DFT results

Ta2W3IrAl2 (space group P4mm) | HSE | D(E) averaged from about 0.2 eV below to about 0.2 eV above E$_{F}$: 0.425 states/eV per atom
Cs$_{2}$KAl$_{3}$Bi$_{3}$H$_{3}$ (space group R3, rhombohedral) | r²SCAN | E$_{form}$: -0.4 eV/atom
Y$_{2}$PTe (space group R-3m, rhombohedral) | GGA-PBEsol | incompressibility: 79 GPa
RuTe2 (space group Pa-3), at 2 GPa | EV93 | theoretical energy band gap: 0.2 eV; vs observed: RuTe2 (Pa-3) at ambient pressure: band gap 0.39 eV (single crystal, optical absorption)